Simulation summary

Measurements on Sr2InNbO6 (P21/c) find a = 5.735, b = 5.742 Å (neutron powder diffraction, on the paper's own axes). At the r2SCANh level, double perovskite Sr2InNbO6 (P21/c, monoclinic) shows a length of lattice vector a of 5.721 angstrom, a b-axis lattice constant of 5.751 angstrom, a unit-cell parameter c of 9.921 angstrom and a lattice angle β of 125.30 °.